Formula	Symmetry	System	Functional	Result	experiment
Mg2Cd4ZnSe7	R3m	-	PBE	electron effective mass 0.11 m_e	-
CdAs2O6	P-31m, #162	+0.75% biaxial strain in the (0001) plane	PET-MAD-S 1.6+D3(BJ) (machine-learned potential)	strain energy Es 1.656 meV atom⁻¹; half-trace of the in-plane stress tensor (compression negative) 3.192 GPa	-
MnFe2Co2Ni7	Amm2	-	PBEsol	ΔHf -0.1 eV/atom	-
SrCaTa2O6	I-42m, #121	+3% biaxial strain in the (110) plane	LDA	DOS near EF (about ±0.2 eV) 0.267 states/eV per atom	-
ZrSiS	P4/nmm, #129	-1% biaxial strain in the (001) plane	LDA	unit-cell parameter a 3.457 Å; unit-cell parameter c 8.036 Å; mass per unit volume 5.235 g cm⁻³; avg. NN distance rNN 2.548 Å; distance from sulfur to the closest atom in its first coordination shell 2.600 Å; distance from S to its farthest first-shell neighbor 2.812 Å	unstrained ZrSiS (tetragonal layered, P4/nmm): a = 3.546, c = 8.055 Å; unstrained ZrSiS (tetragonal, P4/nmm): density 4.96 g/cm³ (calculated from X-ray cell)
wurtzite CdTe	P63mc	-1% uniaxial strain along [1-100]	LDA	electron effective mass 0.06 m_e	unstrained CdTe (cubic, F-43m): electron mass 0.096 m_e
In2GaAlN4	P3m1, #156	-2.4% uniaxial strain along [0001]	PBEsol	atomic volume 13 Å^3/atom	-
K2S3	Pnma, #62	-	LDA	lowest q = 0 optical phonon frequency ν_opt (minus sign if imaginary) 44.84 cm⁻¹	-